W2V2SSe7 in P3m1 by rev-vdW-DF2 -> DOS within ~0.4 eV of E_F 0.349 states/eV per atom, spin polarization near the Fermi level -16.13 %, largest atomic spin magnetic moment 0.822 Bohr magnetons
HfTi3CN2 in P1, ε_[100] = -0.8%, uniaxial by r2SCAN+rVV10 -> DOS within ~0.4 eV of E_F 0.332 states/eV per atom
SrB2S4 in I4/m by rSCAN -> m_e* 0.46 m0
YInMn2O7 in Imma by hybrid DFT (HSE06) -> magnetic moment per atom 0.55 μB/atom
Mn3Si in Pm-3m by TM -> calculated band gap 0.00 eV; vs experiment: Mn3Si (Fm-3m): band gap = 0 eV (metallic, no gap)
CdHfF6 in R-3 by MACE-MPA-0 (machine-learned potential) -> V/N 17.3 Å3/atom
RhPt2AlGa in Cmmm, +2.4% biaxial strain in the (100) plane by DFT (r2SCAN) (remark: doubtful) -> energy relative to the unstrained structure 15.16 meV per atom
RbLiSe in P4/nmm by r2SCAN+D3(BJ) -> V/N 25.9 Å3/atom
Hf2AlN in R3m, at the lattice parameters of Hf2InN by DFT (r2SCAN) -> mean nearest-neighbor separation 2.454 Å, mean distance between the aluminum site and the 12 closest atoms 3.135 Å
ordered Cd0.625Mg0.375Se0.75Te0.25 in R3m by hybrid DFT (HSE06) -> calculated E_g (direct) 1.051 eV
ordered Sn0.5Ge0.125Si0.375 in P3m1 by MACE-MPA-0 (machine-learned potential) -> V/N 27.8 Å3/atom
Sc2Ru4GaZn in P4/mmm by DFT (PBEsol) -> DOS within ~0.2 eV of E_F 1.098 states/eV per atom
CH4N2Se in Pmc21 by PBEsol+D3(BJ) -> calculated E_g (direct) 2.869 eV
rocksalt YS by DFT (r2SCAN) -> DOS within ~0.2 eV of E_F 0.438 states/eV per atom, average Fermi velocity 9.032 10⁵ m/s
B8P6SbAs in Amm2 by GW (G0W0 from r2SCAN) -> calculated band gap 1.80 eV
ZrRuFeGe in F-43m by optPBE-vdW -> speed of sound (longitudinal, polycrystalline) 5.792 km/s, transverse wave speed c_T in a polycrystalline solid 3.053 km/s, Debye temperature derived from elastic moduli 414.1 K
C6H5BrN2 in P-1, external pressure of 2 GPa by HSE06+D3 (remark: doubtful) -> m_e* 3.75 m0
2H beta-CuCNS, ε_[1-100] = -0.8%, uniaxial by DFT (PBEsol) -> V/N 16.6 Å3/atom; vs experiment: unstrained CuCNS (Pbca): volume = 16.53 Å³/atom (diffraction)
Os4Rh5 in I4/mmm, at the lattice parameters of Os4Pt5 by PET-OMat-S (machine-learned potential) -> C44 171.9 GPa, ν_VRH 0.248, speed of sound (longitudinal, polycrystalline) 5.096 km/s, transverse wave speed c_T in a polycrystalline solid 2.951 km/s, Debye temperature derived from elastic moduli 394.7 K
VFe3 in Pm-3m by DFT (PBEsol) (remark: doubtful; without LO-TO splitting) -> highest-frequency Γ mode without LO–TO splitting 332 cm-1
LaIrSn2 in Cmcm by DFT (PBEsol) -> DOS within ~0.2 eV of E_F 0.471 states/eV per atom
MgHg3Se2Te2 in Cmmm by DFT-LDA -> DOS within ~0.2 eV of E_F 0.389 states/eV per atom
RuNi3Al4 in P4/mmm by PET-OMat-S (machine-learned potential) -> Voigt–Reuss–Hill shear modulus 88.87 GPa, VRH-averaged elastic modulus E 226.6 GPa, C11 253.3 GPa, C12 117.6 GPa, C13 134.0 GPa, C33 234.2 GPa
Sc3IrO6 in R-3 by hybrid DFT (HSE06) -> calculated E_g (direct) 3.865 eV